Bi5Al3Cl12 (R-3c): theory against experiment

Volume: calculated: r2SCAN+rVV10 29.71 Å³/atom | experiment: 30.56 Å³/atom (diffraction)